formula & case & experiment & functional & lattice constant a [Å] & lattice constant b [Å] & lattice constant c [Å] & density [g/cm³] & mean distance to the nearest neighbour [Å] & shortest distance from S to its first shell of neighbours [Å] \\
\hline
scotlandite (PbSO3) & ε_[001] = -2%, uniaxial & PbSO3 (P21/m): a = 4.542, b = 5.333, c = 6.413 Å (single crystal, X-ray diffraction, on the paper's own axes); unstrained PbSO3 (scotlandite, monoclinic, P21/m): density 6.4 g/cm³ (calculated from X-ray cell) & GGA-PBEsol & 4.487 & 5.335 & 6.177 & 6.675 & 1.749 & 1.538 \\